EuC2 (I4/mmm); r²SCAN; net magnetization 2.3 Bohr magnetons per atom; vs measured: EuC2 (C2/c): saturation moment per atom 2.233 μB (ceramic, 2.5 K, vibrating sample magnetometry up to 14 T)